Calculated properties

Compound, Space group, System, Theory, Remark, Result, measured
Mg5ZnO6, P4/mmm, "Au substituting for Zn, 1 in 4", r2SCAN, doubtful: the cell may not be fully relaxed, lattice parameter a 2.994 angstrom; c 12.81 angstrom, -
TiAuIn₂, P4/mmm, -, r2SCAN, -, lattice parameter a 4.326 angstrom; c 4.099 angstrom; D_calc 10.27 g/cm3; average nearest-neighbour interatomic distance 2.980 angstrom; Ti–neighbour distance averaged over the 12 closest atoms 3.006 angstrom, -
ZrTiPd₂Cu₂In₂, P4̄m2, "Sc_Zr defect, 1/4 substitution", r2SCAN, -, lattice parameter a 4.520 angstrom; c 6.419 angstrom; average of the 14 shortest interatomic distances from the doping site 2.984 angstrom; change in average atomic volume -0.162 %, -
B8 aluminum arsenide, -, "Hf_Al defect, 1/18 substitution", r2SCAN, -, lattice parameter a 3.762 angstrom; c 5.973 angstrom; average of the 6 shortest interatomic distances from the doping site 2.694 angstrom; change in average atomic volume 1.217 %, -
Hf5Si3, P63/mcm, -, PBEsol, -, lattice parameter a 7.818 angstrom; c 5.440 angstrom, "a = 7.89, c = 5.55 Å (Mn5Si3 type)"
La₃Rh₂PtSn₃, P6̄2m, -, r2SCAN, -, lattice parameter a 7.584 angstrom; c 4.205 angstrom; D_calc 9.305 g/cm3; average nearest-neighbour interatomic distance 2.935 angstrom; separation of the closest pair of atoms 2.831 angstrom, -
BaPdSn₃, I4mm, -, r2SCAN, -, lattice parameter a 4.926 angstrom; c 11.25 angstrom, a = 4.879 Å (X-ray powder diffraction)
CaPdGa₁₁, P1̄, -, r2SCAN, -, lattice parameter a 5.177 angstrom; lattice parameter b 6.622 angstrom; c 7.869 angstrom, -
Hf₂ZrNbN₄, R3̄m, -, r2SCAN, -, lattice parameter a 3.195 angstrom; c 31.25 angstrom, -
FeBiO₄, Cmmm, -, r2SCAN, -, lattice parameter a 6.630 angstrom; lattice parameter b 6.788 angstrom; c 3.227 angstrom, -
Ge₅Si₂C, Cmm2, "B_C defect, 1/4 substitution", r2SCAN, -, lattice parameter a 7.514 angstrom; lattice parameter b 7.574 angstrom; c 5.342 angstrom; average of the 4 shortest interatomic distances from the doping site 2.134 angstrom; change in average atomic volume 0.848 %, -
LiLaC₂N₄, P2₁/m, "Na_Li defect, 1/4 substitution", r2SCAN, -, lattice parameter a 5.468 angstrom; lattice parameter b 3.824 angstrom; c 10.16 angstrom; average of the 4 shortest interatomic distances from the doping site 2.314 angstrom; change in average atomic volume 1.897 %, -
Mg₂CdZnTe₄, Cm, -, PBEsol, -, lattice parameter a 16.66 angstrom; lattice parameter b 4.486 angstrom; c 7.790 angstrom, -
NpSb, Fm-3m, -, PBEsol, -, lattice parameter a 6.121 angstrom; D_calc 10.39 g/cm3; average nearest-neighbour interatomic distance 3.060 angstrom; Np–neighbour distance averaged over the 6 closest atoms 3.060 angstrom, a = 6.254 Å (NaCl type)
WMo₄S₅Se₅, Cm, -, r2SCAN+D3(BJ), -, lattice parameter a 15.78 angstrom; lattice parameter b 3.239 angstrom; c 11.29 angstrom; D_calc 6.466 g/cm3; average nearest-neighbour interatomic distance 2.438 angstrom; conventional-cell β 92.09 degrees, -
MgScRhIn₃, Pmma, -, r2SCAN, -, lattice parameter a 8.782 angstrom; lattice parameter b 3.791 angstrom; c 7.415 angstrom, -